{"compound": "BiScTe3", "space_group": "R3m", "method": "r2SCANh", "net moment [μB per atom]": 0.00}
{"compound": "Tl2SnO3", "space_group": "Pnma", "method": "HSE06", "energy of formation [eV per atom]": -1.11}
{"compound": "Mo₅Te₂Se₆", "space_group": "#64", "method": "r2SCAN+D4", "volume [Å³ per atom]": 21.7}
{"compound": "AgZn₃InS₅", "space_group": "#1", "method": "a hybrid's calculation of manganese's light (HSE06 ΔSCF on r2SCAN+U's structure, scaled to measurement)", "energy of Mn²⁺'s emission [eV]": 1.989}
{"compound": "VCr₂C₂", "space_group": "#63", "system": "(011) surface", "method": "r2SCAN", "work function [eV]": 3.96}
{"compound": "ordered Sn₀.₅Ge₀.₅O₂", "space_group": "#65", "method": "the study of doping limits (r2SCAN, against HSE06's band edges)", "n-type doping limit below the conduction-band bottom [eV]": -1.84, "p-type doping limit above the valence-band top [eV]": 0.90}
{"compound": "Chevrel-phase Mo₃Te₄", "system": "(10-11) surface", "method": "r2SCAN", "adsorption energy of H by r2SCAN [eV]": 0.15, "adsorption energy of S by r2SCAN [eV]": 0.13, "adsorption energy of H less that of S by r2SCAN [eV]": 0.02}
{"compound": "BiIn2S4", "space_group": "Imma", "system": "(110) surface", "method": "r2SCAN+rVV10", "surface energy [J/m²]": 0.35}